Relaxed structures from a DFT study of P on O's site in SrBi2Ta2O9 (Cmc21)

They can include metastable forms and reference structures, such as a clean host or a free molecule. Learned potentials proposed many of the starting structures, and made any amorphous part.

A periodic cell (Bi16O71PSr8Ta16, charge +6, net moment 1 μB), relaxed in DD-RSH-CAM:
112
Lattice="0 0 -11.1166 0 11.1055 -5.5583 12.5713 -2.7764 0" pbc="T T T"
O 1.717 8.336 -15.433
O 10.527 8.345 -15.448
O 6.224 8.673 -15.191
O 8.665 4.527 -14.183
O 3.922 7.212 -14.154
O 12.544 3.994 -14.1
Ta 10.528 4.157 -13.981
Sr 12.541 6.865 -14.008
Ta 2.046 6.956 -14.014
Bi 5.138 4.284 -13.669
Bi 7.669 6.808 -13.404
Bi 5.056 9.539 -13.34
O 10.559 2.718 -12.681
O 1.953 5.528 -12.702
O 1.704 8.298 -12.654
O 10.502 8.256 -12.694
O 10.86 5.505 -12.647
O 6.133 2.652 -12.544
O 6.415 5.433 -12.379
O 6.279 8.109 -12.316
O 3.833 3.777 -11.755
Bi 4.477 1.738 -11.679
O 8.661 1.029 -11.384
Sr 12.535 -1.414 -11.262
Ta 2.014 4.185 -11.254
O 8.674 6.389 -11.288
O 12.57 7.147 -11.29
O 3.945 9.317 -11.311
Ta 10.477 1.348 -11.208
O 0.043 4.304 -11.219
Sr -0.001 6.906 -11.235
Ta 10.575 6.918 -11.191
Ta 2.115 9.693 -11.242
Bi 7.513 -1.472 -11.048
Bi 7.644 4.555 -10.696
Bi 5.032 7.158 -10.742
O 2.175 0.017 -9.905
O 10.848 -0.028 -9.855
O 1.924 2.724 -9.879
O 10.51 2.782 -9.906
O 2.144 5.539 -9.927
O 10.93 5.552 -9.87
O 1.781 8.312 -9.871
O 10.45 8.339 -9.903
O 5.192 2.832 -9.748
O 6.293 5.691 -9.576
O 6.165 8.462 -9.547
O 5.735 0.499 -9.131
P 5.137 1.8 -8.651
O 8.692 4.636 -8.602
O 0.063 1.134 -8.506
Ta 1.891 1.347 -8.462
O 0.019 6.691 -8.55
Ta 10.431 -1.403 -8.437
O 8.613 -1.033 -8.417
Sr 12.564 1.404 -8.445
Ta 10.507 4.163 -8.443
Ta 2.001 6.964 -8.442
Sr 0.003 9.709 -8.436
O 3.963 7.016 -8.341
Bi 4.672 4.875 -7.88
Bi 7.686 6.73 -7.897
Bi 4.997 9.49 -7.886
Bi 7.875 0.874 -7.728
O 5.707 2.355 -7.371
O 2.17 -0.062 -7.165
O 1.983 5.468 -7.181
O 10.899 -0.072 -7.122
O 1.851 2.706 -7.115
O 10.496 2.714 -7.147
O 10.909 5.506 -7.09
O 1.687 8.287 -7.1
O 10.579 8.297 -7.129
O 6.319 5.55 -6.813
O 6.405 8.315 -6.782
O 6.441 -0.275 -6.681
O 8.678 6.637 -5.853
O 8.706 0.933 -5.798
O 12.562 1.523 -5.765
O 3.95 4.184 -5.829
O 3.91 9.273 -5.835
Ta 2.108 4.173 -5.663
Sr 0.005 6.912 -5.651
Ta 10.558 6.914 -5.663
Ta 2.087 9.697 -5.659
O 0.025 9.925 -5.702
Sr 12.562 -1.399 -5.639
Ta 10.586 1.372 -5.643
Bi 7.529 -1.252 -4.974
Bi 7.652 4.48 -5.039
Bi 4.964 7.231 -4.999
Bi 4.98 1.521 -4.838
O 2.089 0.004 -4.38
O 10.53 2.766 -4.35
O 10.864 -0.016 -4.301
O 1.803 2.767 -4.345
O 1.961 5.573 -4.35
O 10.847 5.553 -4.33
O 6.245 3.027 -4.15
O 6.419 5.824 -3.953
O 6.296 0.135 -3.888
O 0.014 1.132 -3.026
Ta 10.47 -1.37 -2.865
Ta 1.958 1.37 -2.911
O 3.934 1.657 -2.886
Sr 0.004 4.19 -2.889
O 8.635 -1.03 -2.834
Bi 7.61 1.21 -2.241
O 2.067 -0.055 -1.581
O 10.918 -0.035 -1.529
O 1.638 2.679 -1.543
O 6.299 -0.138 -1.144

A periodic cell (Bi16O71PSr8Ta16, charge +5), relaxed in DD-RSH-CAM with forces of up to 0.12 eV/Å left:
112
Lattice="0 0 -11.1166 0 11.1055 -5.5583 12.5713 -2.7764 0" pbc="T T T"
O 10.527 8.367 -15.455
O 1.713 8.343 -15.434
O 6.219 8.65 -15.189
O 3.922 7.201 -14.17
O 12.559 3.998 -14.105
O 8.681 4.528 -14.131
Ta 10.543 4.171 -13.98
Sr 12.559 6.914 -14.013
Ta 2.045 6.97 -14.009
Bi 5.147 4.259 -13.682
Bi 7.664 6.814 -13.392
Bi 5.054 9.515 -13.316
O 10.579 2.723 -12.686
O 1.959 5.539 -12.706
O 10.891 5.519 -12.653
O 1.717 8.316 -12.655
O 10.478 8.28 -12.712
O 6.142 2.643 -12.546
O 6.423 5.414 -12.392
O 6.308 8.111 -12.281
O 3.842 3.788 -11.747
Bi 4.511 1.754 -11.611
O 8.684 1.02 -11.367
Ta 2.027 4.192 -11.252
O 8.682 6.388 -11.325
O 12.555 7.188 -11.315
O 3.938 9.346 -11.265
Sr 12.559 -1.404 -11.23
Ta 10.494 1.359 -11.209
O 0.053 4.328 -11.218
Sr 0.012 6.914 -11.231
Ta 10.591 6.936 -11.202
Ta 2.114 9.698 -11.224
Bi 7.518 -1.549 -11.076
Bi 7.679 4.542 -10.735
Bi 5.046 7.103 -10.669
O 2.14 0.017 -9.922
O 10.879 -0.005 -9.856
O 1.92 2.749 -9.895
O 10.501 2.797 -9.919
O 2.154 5.569 -9.929
O 10.93 5.581 -9.882
O 1.702 8.34 -9.884
O 10.443 8.355 -9.914
O 5.169 2.701 -9.747
O 6.347 5.672 -9.591
O 6.208 8.446 -9.54
O 5.676 0.451 -8.968
P 4.813 1.682 -8.623
O 8.711 4.649 -8.625
O 0.001 6.708 -8.57
O 8.624 -0.968 -8.454
O 0.077 1.177 -8.504
Ta 1.98 1.354 -8.455
Sr 0.026 4.179 -8.451
Ta 2.055 6.979 -8.452
O 3.937 7.28 -8.47
Ta 10.453 -1.372 -8.443
Ta 10.551 4.165 -8.447
Sr 0.002 9.721 -8.438
Bi 7.701 6.637 -7.922
Bi 4.971 9.418 -7.908
Bi 7.767 0.887 -7.788
Bi 4.747 4.548 -7.736
O 5.466 2.421 -7.389
O 2.148 -0.054 -7.159
O 10.522 2.733 -7.152
O 2.018 5.516 -7.177
O 10.903 -0.049 -7.115
O 1.89 2.741 -7.127
O 10.9 5.522 -7.093
O 1.658 8.297 -7.107
O 10.588 8.302 -7.134
O 6.398 5.382 -6.809
O 6.365 8.247 -6.776
O 6.428 -0.273 -6.637
O 8.694 0.987 -5.839
O 3.941 4.17 -5.781
O 0.01 4.314 -5.783
O 8.682 6.633 -5.843
O 3.891 9.242 -5.841
Sr 0.002 1.397 -5.663
Ta 10.546 1.378 -5.657
Ta 2.059 4.186 -5.651
Sr 0.001 6.925 -5.66
Ta 10.554 6.93 -5.662
Ta 2.077 9.693 -5.668
O 0.018 9.927 -5.699
Bi 7.544 -1.266 -4.969
Bi 7.695 4.455 -5.012
Bi 4.968 7.211 -5.004
Bi 4.991 1.478 -4.84
O 2.073 0.025 -4.383
O 10.541 2.783 -4.361
O 10.857 0.005 -4.311
O 1.779 2.787 -4.349
O 1.956 5.586 -4.35
O 10.846 5.566 -4.325
O 6.25 3.015 -4.175
O 6.426 5.793 -3.965
O 6.317 0.12 -3.874
O 0.013 1.148 -3.042
Ta 10.492 -1.364 -2.868
Ta 1.975 1.381 -2.905
Sr 12.568 1.425 -2.89
O 3.918 1.684 -2.942
O 8.653 -1.028 -2.83
Bi 7.618 1.165 -2.216
O 2.053 -0.047 -1.588
O 1.634 2.703 -1.551
O 10.935 -0.029 -1.531
O 6.333 -0.164 -1.105

A periodic cell (Bi16O71PSr8Ta16, charge +4, net moment 1 μB), relaxed in DD-RSH-CAM with forces of up to 0.15 eV/Å left:
112
Lattice="0 0 -11.1166 0 11.1055 -5.5583 12.5713 -2.7764 0" pbc="T T T"
O 10.543 8.365 -15.457
O 1.693 8.36 -15.431
O 6.284 8.425 -15.067
O 8.638 4.482 -14.192
O 12.53 3.99 -14.096
O 3.893 7.246 -14.139
Ta 10.498 4.159 -14.008
Sr 12.515 6.881 -14.01
Ta 2.031 6.967 -14.001
Bi 7.543 6.744 -13.478
Bi 5.042 9.495 -13.438
Bi 5.039 3.99 -13.346
O 10.532 2.727 -12.701
O 1.704 2.754 -12.657
O 1.963 5.542 -12.698
O 10.825 5.516 -12.661
O 1.675 8.321 -12.665
O 10.473 8.279 -12.702
O 6.2 2.486 -12.382
O 6.204 8.075 -12.356
O 6.372 5.38 -12.329
O 3.9 3.932 -11.484
O 8.7 0.96 -11.419
O 3.905 9.319 -11.361
Sr 12.558 -1.379 -11.279
Sr 12.554 4.141 -11.259
O 12.553 7.178 -11.345
Ta 2.083 9.731 -11.252
Bi 5.06 1.13 -11.156
Ta 10.507 1.372 -11.214
Ta 2.084 4.194 -11.23
O 0.012 4.347 -11.237
O 8.664 6.418 -11.224
Ta 10.527 6.923 -11.212
Bi 7.495 -1.342 -10.808
Bi 5.002 7.137 -10.758
Bi 7.605 4.575 -10.619
O 10.884 -0.006 -9.857
O 2.177 0.054 -9.895
O 10.482 2.811 -9.914
O 2.108 5.598 -9.905
O 10.938 5.573 -9.877
O 1.673 8.366 -9.894
O 10.495 8.357 -9.919
O 1.839 2.779 -9.847
O 6.302 0.039 -9.728
O 5.714 2.627 -9.625
O 6.176 8.479 -9.617
O 6.254 5.724 -9.53
O 8.686 4.651 -8.558
Ta 10.45 -1.392 -8.453
O 8.635 -1.046 -8.541
O 0.068 1.129 -8.506
Ta 1.897 1.385 -8.457
Sr 12.563 1.438 -8.463
O 0.001 6.723 -8.54
Ta 1.948 7.034 -8.47
O 3.885 7.36 -8.476
Ta 10.49 4.199 -8.447
Sr 12.556 7.002 -8.45
P 4.892 2.408 -8.35
Bi 4.933 9.353 -7.952
Bi 7.716 0.906 -7.944
Bi 7.627 6.783 -7.792
Bi 4.533 5.012 -7.747
O 2.162 -0.015 -7.153
O 5.89 2.254 -7.197
O 10.525 2.751 -7.16
O 2.059 5.55 -7.184
O 10.916 -0.057 -7.131
O 1.789 2.743 -7.103
O 10.92 5.543 -7.095
O 1.648 8.34 -7.093
O 10.563 8.315 -7.148
O 6.444 -0.341 -6.847
O 6.271 8.242 -6.757
O 6.326 5.477 -6.739
O 8.686 0.981 -5.921
O 3.908 4.13 -5.846
O 0.007 4.361 -5.808
O 8.682 6.643 -5.833
O 3.902 9.371 -5.811
Ta 10.513 1.376 -5.696
Sr 12.549 4.152 -5.652
Ta 10.539 6.935 -5.674
O 0.013 9.972 -5.685
Sr 12.562 -1.39 -5.621
Ta 2.034 4.178 -5.64
Ta 2.071 9.716 -5.645
Bi 7.542 -1.257 -5.072
Bi 7.56 4.346 -5.017
Bi 5.002 7.122 -4.974
Bi 4.974 1.477 -4.877
O 2.06 0.025 -4.371
O 10.507 2.779 -4.377
O 1.955 5.602 -4.353
O 10.871 0.022 -4.339
O 1.773 2.807 -4.329
O 10.841 5.57 -4.33
O 6.259 2.911 -4.106
O 6.362 0.137 -4.012
O 6.363 5.733 -3.956
O 8.665 -0.986 -2.954
O 0.021 1.196 -3.008
O 3.93 1.656 -2.978
Ta 10.5 -1.352 -2.89
Ta 2.037 1.392 -2.864
Sr 12.569 1.418 -2.875
Bi 7.68 1.16 -2.342
O 2.028 -0.02 -1.567
O 10.923 -0.02 -1.549
O 6.362 -0.155 -1.269

A periodic cell (Bi16O71PSr8Ta16, charge +3), relaxed in DD-RSH-CAM with forces of up to 0.12 eV/Å left:
112
Lattice="0 0 -11.1166 0 11.1055 -5.5583 12.5713 -2.7764 0" pbc="T T T"
O 10.564 8.362 -15.456
O 1.679 8.354 -15.435
O 6.256 8.471 -15.094
O 12.541 3.971 -14.094
O 8.659 4.515 -14.102
O 3.89 7.267 -14.146
Ta 10.502 4.16 -13.995
Sr 12.526 6.899 -14.012
Ta 2.032 6.963 -14.007
Bi 5.037 3.988 -13.383
Bi 7.56 6.715 -13.437
Bi 5.041 9.487 -13.433
O 10.547 2.722 -12.691
O 1.69 2.75 -12.663
O 1.986 5.543 -12.694
O 10.863 5.52 -12.654
O 1.665 8.321 -12.674
O 10.455 8.281 -12.707
O 6.2 2.496 -12.408
O 6.197 8.078 -12.355
O 6.364 5.359 -12.326
O 3.899 3.877 -11.506
O 8.705 0.951 -11.39
O 12.553 7.213 -11.368
Sr -0.001 1.393 -11.268
Sr 12.552 4.128 -11.261
O 8.664 6.407 -11.252
O 3.879 9.281 -11.342
Ta 10.513 1.363 -11.213
Ta 2.091 4.179 -11.235
O 0.025 4.345 -11.239
Ta 10.518 6.918 -11.216
Ta 2.054 9.719 -11.246
Bi 5.075 1.205 -11.09
Bi 7.529 -1.301 -10.761
Bi 4.949 7.174 -10.729
Bi 7.541 4.532 -10.596
O 2.167 0.041 -9.901
O 10.904 -0.011 -9.859
O 1.833 2.777 -9.857
O 10.49 2.801 -9.913
O 2.126 5.59 -9.906
O 10.94 5.583 -9.883
O 1.585 8.368 -9.914
O 10.488 8.354 -9.916
O 6.327 0.071 -9.686
O 5.801 2.692 -9.654
O 6.168 8.503 -9.626
O 6.242 5.73 -9.489
O 8.641 -1.049 -8.585
O 12.563 3.938 -8.568
O 8.7 4.635 -8.586
O 3.808 7.53 -8.64
Ta 10.449 -1.39 -8.453
O 0.087 1.134 -8.499
Ta 1.939 1.381 -8.456
Sr 12.569 1.424 -8.458
Ta 10.505 4.189 -8.454
Ta 1.958 7.025 -8.479
P 4.89 2.546 -8.366
Sr 12.548 6.997 -8.449
Bi 7.66 0.964 -7.941
Bi 4.943 9.378 -7.949
Bi 7.64 6.756 -7.795
Bi 4.601 5.019 -7.665
O 2.18 -0.01 -7.151
O 5.913 2.21 -7.222
O 10.525 2.753 -7.153
O 2.006 5.561 -7.162
O 10.895 -0.054 -7.126
O 1.779 2.75 -7.113
O 10.917 5.535 -7.094
O 1.631 8.331 -7.098
O 10.554 8.306 -7.143
O 6.458 -0.358 -6.836
O 6.229 8.158 -6.797
O 6.481 5.33 -6.733
O 8.669 1.001 -5.894
O 12.555 1.574 -5.781
O 3.893 4.043 -5.804
O 8.692 6.636 -5.812
O 3.892 9.319 -5.811
Ta 10.495 1.378 -5.685
Sr 12.556 4.139 -5.657
Ta 10.545 6.931 -5.668
Ta 2.068 9.704 -5.654
O 0.015 9.969 -5.7
Sr 12.549 -1.383 -5.633
Ta 2.028 4.171 -5.648
Bi 7.532 -1.257 -5.08
Bi 7.603 4.351 -5.022
Bi 5.014 7.129 -4.984
Bi 4.98 1.512 -4.936
O 2.053 0.021 -4.367
O 10.487 2.785 -4.365
O 1.968 5.594 -4.351
O 10.851 0.018 -4.33
O 1.727 2.802 -4.332
O 10.852 5.562 -4.325
O 6.262 2.921 -4.124
O 6.364 0.153 -4.01
O 6.392 5.734 -3.964
O 0.015 1.185 -3.001
O 3.917 1.697 -3.02
Ta 10.494 -1.362 -2.886
O 8.66 -0.999 -2.934
Ta 2.04 1.395 -2.876
Sr 12.568 1.408 -2.88
Bi 7.65 1.143 -2.348
O 2.048 -0.022 -1.571
O 10.923 -0.026 -1.544
O 6.362 -0.144 -1.216

A periodic cell (Bi16O71PSr8Ta16, charge +1), relaxed in DD-RSH-CAM with forces of up to 0.16 eV/Å left:
112
Lattice="0 0 -11.1166 0 11.1055 -5.5583 12.5713 -2.7764 0" pbc="T T T"
O 1.69 8.34 -15.463
O 10.53 8.368 -15.478
O 6.25 8.541 -15.292
O 3.905 7.23 -14.233
O 0.028 6.724 -14.126
Ta 10.482 4.174 -14.002
O 8.682 4.541 -14.014
Sr 12.537 6.921 -14.03
Ta 2.034 6.954 -14.033
Bi 5.124 4.13 -13.629
Bi 7.622 6.723 -13.407
Bi 5.074 9.537 -13.306
O 10.583 2.738 -12.706
O 2.056 5.503 -12.728
O 10.923 5.523 -12.671
O 1.702 8.277 -12.667
O 10.539 8.295 -12.716
O 6.198 2.641 -12.462
O 6.371 5.367 -12.367
O 6.28 8.096 -12.306
O 8.673 1.117 -11.367
O 3.886 3.791 -11.358
O 8.681 6.566 -11.447
O 3.884 9.439 -11.404
Sr 12.543 -1.408 -11.279
Ta 2.031 4.181 -11.253
O 0.03 4.378 -11.273
Ta 2.036 9.717 -11.252
Ta 10.487 1.377 -11.232
Sr 12.552 4.16 -11.23
Ta 10.521 6.947 -11.246
O 12.526 7.116 -11.239
Bi 4.89 1.895 -10.889
Bi 7.593 4.361 -10.712
Bi 5.08 7.105 -10.651
O 2.053 0.002 -9.948
O 10.852 0.016 -9.882
O 1.718 2.768 -9.9
O 10.517 2.806 -9.921
O 2.078 5.586 -9.928
O 10.832 5.57 -9.885
O 1.686 8.334 -9.899
O 10.462 8.367 -9.927
O 6.181 3.089 -9.723
O 6.457 5.806 -9.648
O 6.182 8.536 -9.589
O 5.577 0.621 -8.934
O 12.545 -1.622 -8.594
O 8.654 4.554 -8.567
Ta 10.382 -1.357 -8.473
O 8.594 -1.069 -8.538
Ta 1.862 1.345 -8.51
Sr 12.555 1.422 -8.467
O 12.55 3.955 -8.538
Ta 10.51 4.178 -8.465
Sr 12.562 6.949 -8.471
Ta 2.081 6.968 -8.469
O 3.902 7.384 -8.537
P 4.353 1.381 -8.129
Bi 7.674 6.647 -7.952
Bi 5.056 3.924 -7.858
Bi 5 9.521 -7.891
Bi 7.592 1.17 -7.748
O 1.805 -0.093 -7.152
O 1.772 2.716 -7.154
O 10.504 2.741 -7.157
O 2.05 5.508 -7.172
O 10.877 -0.038 -7.126
O 10.834 5.535 -7.097
O 1.637 8.293 -7.119
O 10.587 8.318 -7.147
O 6.355 8.231 -6.873
O 6.535 2.78 -6.71
O 6.464 5.461 -6.742
O 6.419 -0.233 -6.639
O 3.876 9.283 -5.878
O 8.685 1.032 -5.835
O 12.564 1.572 -5.807
O 3.923 3.815 -5.775
O 8.662 6.842 -5.804
O 12.569 7.159 -5.753
Sr 12.552 -1.412 -5.68
Ta 10.536 1.379 -5.684
Ta 2.093 4.15 -5.697
Sr 12.563 4.138 -5.688
Ta 10.529 6.939 -5.667
Ta 2.066 9.687 -5.71
Bi 7.591 9.396 -5.546
Bi 7.526 4.328 -5.203
Bi 7.566 -1.222 -4.993
Bi 5.051 1.551 -5.022
Bi 4.974 7.094 -5.045
O 2.034 0.021 -4.384
O 1.674 2.789 -4.36
O 10.531 2.796 -4.369
O 2.03 5.558 -4.393
O 10.857 0.018 -4.33
O 10.843 5.562 -4.337
O 6.261 3.007 -4.034
O 6.27 5.663 -3.971
O 6.355 0.15 -3.909
O 3.893 1.718 -3.086
O -0.001 1.17 -3.011
Ta 10.52 -1.374 -2.891
O 8.674 -1.041 -2.876
Ta 2.054 1.406 -2.918
Sr 0.001 4.188 -2.913
Bi 7.578 1.163 -2.221
O 2.053 -0.04 -1.614
O 1.685 2.744 -1.562
O 10.907 -0.009 -1.541
O 6.404 -0.227 -1.096

A periodic cell (Bi16O71PSr8Ta16, charge -1), relaxed in DD-RSH-CAM with forces of up to 0.16 eV/Å left:
112
Lattice="0 0 -11.1166 0 11.1055 -5.5583 12.5713 -2.7764 0" pbc="T T T"
O 1.682 8.351 -15.461
O 10.461 8.359 -15.483
O 6.325 8.422 -15.183
O 3.881 7.253 -14.172
O 12.566 3.947 -14.131
Ta 10.472 4.184 -14.012
O 8.67 4.535 -14.024
Sr 12.539 6.919 -14.032
Ta 2.056 6.956 -14.037
Bi 5.093 3.991 -13.441
Bi 7.534 6.745 -13.439
Bi 5.044 9.577 -13.41
O 10.557 2.741 -12.712
O 1.684 2.751 -12.671
O 2.02 5.512 -12.715
O 10.903 5.531 -12.664
O 1.666 8.29 -12.672
O 10.539 8.306 -12.711
O 6.355 2.685 -12.387
O 6.311 5.421 -12.312
O 6.251 8.142 -12.317
O 3.866 9.507 -11.496
O 8.688 1.05 -11.429
O 3.896 3.842 -11.357
O 8.665 6.618 -11.418
Sr 12.551 -1.403 -11.284
O 12.564 1.596 -11.283
Ta 2.087 4.169 -11.259
Ta 2.026 9.722 -11.268
Ta 10.513 1.384 -11.242
Sr 12.561 4.154 -11.234
Ta 10.489 6.93 -11.242
O 12.53 7.111 -11.236
Bi 7.574 -1.282 -10.733
Bi 7.558 4.347 -10.67
Bi 5.103 7.087 -10.665
Bi 5.087 1.506 -10.609
O 1.995 0.028 -9.943
O 10.849 0.017 -9.893
O 1.709 2.783 -9.877
O 10.496 2.801 -9.923
O 2.042 5.579 -9.928
O 10.817 5.563 -9.89
O 1.716 8.348 -9.906
O 10.495 8.363 -9.932
O 6.445 0.099 -9.676
O 6.302 2.975 -9.617
O 6.399 5.771 -9.605
O 6.207 8.537 -9.586
O 12.497 -1.638 -8.635
O 8.637 -1.017 -8.561
O 12.553 3.975 -8.561
O 3.897 7.299 -8.56
Ta 10.449 -1.362 -8.456
Ta 1.854 1.396 -8.478
Sr 12.535 1.466 -8.486
Ta 10.48 4.192 -8.456
O 8.649 4.525 -8.538
Sr 12.563 6.944 -8.472
Ta 2.081 6.964 -8.473
P 4.261 1.377 -8.118
Bi 7.532 1.169 -7.853
Bi 5.053 9.544 -7.893
Bi 5.011 3.878 -7.849
Bi 7.57 6.761 -7.826
O 1.759 -0.054 -7.151
O 10.516 2.738 -7.162
O 2.012 5.516 -7.168
O 10.534 8.306 -7.156
O 10.908 -0.032 -7.122
O 1.573 2.755 -7.124
O 10.872 5.528 -7.106
O 1.675 8.311 -7.112
O 6.418 -0.234 -6.759
O 6.249 8.202 -6.808
O 6.364 5.488 -6.67
O 6.444 2.789 -6.631
O 8.685 0.999 -5.872
O 12.539 1.638 -5.751
O 3.858 3.811 -5.83
O 8.674 6.649 -5.84
O 12.544 7.165 -5.758
O 3.894 9.422 -5.815
Ta 10.51 1.389 -5.683
Ta 2.032 4.156 -5.697
Sr 12.56 4.165 -5.684
Ta 10.507 6.944 -5.674
Ta 2.072 9.713 -5.696
Sr 12.533 -1.433 -5.645
Bi 7.491 4.313 -5.17
Bi 7.568 -1.218 -5.076
Bi 5.06 1.576 -5.078
Bi 5.08 7.082 -5.09
O 2.037 0.031 -4.384
O 10.463 2.802 -4.37
O 2.028 5.566 -4.382
O 10.875 0.027 -4.336
O 1.656 2.796 -4.344
O 10.85 5.569 -4.334
O 6.368 0.173 -4.035
O 6.248 2.959 -3.991
O 6.28 5.654 -3.96
O 3.892 1.726 -3.07
O 12.566 -1.617 -3
O 8.681 -1.039 -3.01
Ta 10.504 -1.374 -2.902
Ta 2.061 1.404 -2.919
Sr 12.566 1.424 -2.902
Bi 7.59 1.23 -2.308
O 2.025 -0.027 -1.61
O 10.906 -0.022 -1.557
O 6.409 -0.199 -1.295

A periodic cell (Bi16O71PSr8Ta16, charge +7), relaxed in HSE06 with forces of up to 0.16 eV/Å left:
112
Lattice="0 0 -11.1166 0 11.1055 -5.5583 12.5713 -2.7764 0" pbc="T T T"
O 10.447 8.374 -15.472
O 1.725 8.347 -15.406
O 6.209 8.651 -15.21
O 8.639 4.523 -14.12
O 0.045 6.693 -14.088
O 3.959 7.414 -14.079
Ta 10.503 4.173 -13.976
Ta 2.036 6.923 -13.99
Sr 0.006 9.673 -13.976
Bi 5.061 4.194 -13.458
Bi 4.822 9.332 -13.517
Bi 7.618 6.855 -13.441
O 10.557 2.695 -12.726
O 2.136 5.468 -12.713
O 10.458 8.229 -12.712
O 1.71 2.693 -12.627
O 10.888 5.482 -12.623
O 1.699 8.258 -12.618
O 6.176 2.638 -12.385
O 6.249 8.242 -12.387
O 6.369 5.498 -12.316
Bi 4.623 1.399 -11.58
O 8.659 1.041 -11.425
O 3.957 3.696 -11.427
O 3.941 9.288 -11.36
O 8.658 6.4 -11.26
O 12.555 7.152 -11.256
Sr 0.002 1.382 -11.199
Ta 10.497 1.365 -11.218
Ta 2.106 4.147 -11.204
O 0.055 4.336 -11.245
Sr 0.011 6.892 -11.208
Ta 10.562 6.917 -11.189
Ta 2.093 9.684 -11.217
Bi 7.449 -1.393 -11.047
Bi 5.069 7.148 -10.778
Bi 7.677 4.532 -10.687
O 2.161 0.036 -9.912
O 10.456 2.816 -9.936
O 2.186 5.576 -9.916
O 10.435 8.365 -9.93
O 10.827 0.021 -9.833
O 5.879 0.913 -9.773
O 1.828 2.761 -9.825
O 10.925 5.559 -9.846
O 1.728 8.332 -9.844
O 6.287 8.409 -9.555
O 6.273 5.628 -9.54
O 8.686 4.648 -8.57
O 0.032 1.129 -8.524
O 0.02 6.673 -8.52
Ta 10.473 -1.417 -8.429
O 8.634 -0.925 -8.401
Ta 1.964 1.361 -8.419
P 5.5 1.537 -8.424
Sr 0.024 4.157 -8.441
Ta 10.532 4.184 -8.433
Ta 2.037 6.963 -8.432
O 3.977 7.267 -8.42
Sr 0.013 9.704 -8.411
O 6.094 2.95 -8.316
O 3.99 1.593 -8.247
Bi 4.753 4.675 -7.983
Bi 4.894 9.337 -7.999
Bi 8.396 1.151 -7.944
Bi 7.685 6.683 -7.894
O 6.189 0.682 -7.335
O 2.034 -0.114 -7.153
O 10.437 2.648 -7.214
O 2.077 5.476 -7.165
O 10.502 8.246 -7.157
O 10.911 -0.058 -7.097
O 1.704 2.712 -7.059
O 1.684 8.283 -7.073
O 10.911 5.476 -7.047
O 6.248 5.533 -6.772
O 6.351 8.298 -6.754
O 8.696 0.985 -5.89
O 4 3.909 -5.925
O 3.924 9.324 -5.85
O 8.658 6.563 -5.809
Ta 2.166 4.146 -5.67
O 0.004 4.383 -5.708
O 0.002 9.951 -5.696
Sr 0.012 1.367 -5.642
Ta 10.617 1.378 -5.6
Sr 0.04 6.927 -5.632
Ta 10.536 6.909 -5.634
Ta 2.082 9.692 -5.636
Bi 5.011 7.167 -5.132
Bi 7.607 4.456 -4.997
Bi 7.618 -1.228 -4.901
Bi 4.928 1.576 -4.837
O 2.129 0.02 -4.372
O 10.485 2.829 -4.379
O 2.167 5.592 -4.367
O 10.848 0.01 -4.281
O 1.811 2.789 -4.308
O 10.877 5.566 -4.281
O 6.297 0.153 -4.017
O 6.229 3.016 -4.018
O 6.369 5.835 -3.938
O 8.606 -1.064 -2.971
O 0.003 1.143 -3.009
Ta 1.999 1.372 -2.884
O 3.969 1.642 -2.884
Ta 10.503 -1.403 -2.849
Sr 0.037 4.157 -2.84
Bi 7.606 1.299 -2.271
O 2.068 -0.061 -1.588
O 10.892 -0.076 -1.513
O 6.238 -0.072 -1.207
